DFT results

AgFe2GaTe4 (P1) / HSE06 (remark: not the ground state) / net magnetization: 1.00 Bohr magnetons per atom
Ta2W3Co4 (P-3m1, No. 164) / r2SCAN / density of states N(E) averaged over approximately EF ± 0.2 eV: 0.611 states/eV per atom / spin polarization ratio near the Fermi energy: -3.16 % / largest on-site spin moment: 1.874 Bohr magnetons
Co6CAs2 (P-31m), at 10 GPa / HSE06 (remark: doubtful) / mean atomic volume: 12.2 Å³ per atom
Na2PtS2 (Immm) / PBEsol / mean atomic volume: 19.7 Å³ per atom
TbPtC2 (Amm2, No. 38) / SevenNet-0 (machine-learned potential) / isotropic shear modulus μ (Hill approximation): 43.29 GPa / E_Hill: 118.0 GPa / Hill-averaged Poisson ratio: 0.363 / aggregate compressional wave velocity VP: 4.229 km s⁻¹ / aggregate shear-wave velocity VS: 1.960 km s⁻¹ / elastic Debye temperature θD: 273.2 K
TmZnIn (P63/mmc, No. 194) / optPBE-vdW / net magnetization: 0.43 Bohr magnetons per atom
Mg2Pt2ZnIn (P-4m2, No. 115), at 2 GPa / LDA / density of states N(E) averaged over approximately EF ± 0.2 eV: 0.403 states/eV per atom
Sc2AsSb (Fd-3m, No. 227) / r2SCAN / mean atomic volume: 23.0 Å³ per atom
Sn2ReS3Se3 (Cm) / r2SCAN+rVV10 / ΔHf: -0.22 eV/atom
KV2Br6 (P-31m, No. 162), spins alternating (11-20) planes / r2SCAN / mean atomic volume: 31.5 Å³ per atom
tetragonal zircon BiVO4 / DSH / calculated band gap Eg: 4.55 eV
C12H8N2O4 (P-1), at 2 GPa / rVV10 / calculated band gap Eg: 2.06 eV
Ni5Cu7 (Cmmm) / HSE06 / net magnetization: 0.25 Bohr magnetons per atom
RbCrSe2 (C2/c, No. 15) / PBEsol / mean atomic volume: 28.5 Å³ per atom
Au2InSn (Cm, No. 8) / BEEF-vdW (remark: doubtful: it includes the strain energy of another functional's geometry) / ΔHf: -0.06 eV/atom
Sr2CrNbO6 (Fm-3m, No. 225), no spin / mTASK / calculated band gap Eg: 0.00 eV [expt.: Sr2CrNbO6 (Fm-3m): band gap 2.36 eV (diffuse reflectance)]
LaFe2Ga (P63/mmc, No. 194), no spin / PBEsol / length of lattice vector a: 4.153 angstrom / c-axis length: 9.720 angstrom / crystal density: 7.327 g/cc / average nearest-neighbor distance: 2.439 angstrom
TiGa2 (Cmmm), -2.4% uniaxial strain along [010] / PBEsol / density of states N(E) averaged over approximately EF ± 0.2 eV: 0.378 states/eV per atom / E_strain: 5.217 meV per atom / uniaxial tensile stress (negative in compression): -4.200 GPa
Mg2Hg2S3Se (Cmm2, No. 35), on the lattice of Mg2Cd2S3Se / PBEsol / isotropic shear modulus μ (Hill approximation): 15.23 GPa / E_Hill: 42.08 GPa / Hill-averaged Poisson ratio: 0.382 / aggregate compressional wave velocity VP: 3.876 km s⁻¹ / aggregate shear-wave velocity VS: 1.694 km s⁻¹
Sc3Pd (Cmcm), on the lattice of Sc3Ni / PBEsol / density of states N(E) averaged over approximately EF ± 0.2 eV: 1.473 states/eV per atom
FeCo4Ni8 (C2/m, No. 12), at 6 GPa / HSE12 / net magnetization: 1.31 Bohr magnetons per atom
Al4SiC4 (P63mc, No. 186), +2% uniaxial strain along [0001] / r2SCANh / calculated lowest direct band-gap energy E_dir: 2.750 eV [expt.: unstrained Al4SiC4 (hexagonal wurtzite-type Al4SiC4, P63mc): smallest direct gap 3.2 eV (phase modulated spectroscopic ellipsometry)]
GdInCl6 (C2/c) / rev-vdW-DF2 / largest on-site spin moment: 6.768 Bohr magnetons
CuSnO2 (C2/m, No. 12), -1.5% biaxial strain in the (010) plane / HSE06+D3(BJ) / net magnetization: 0.00 Bohr magnetons per atom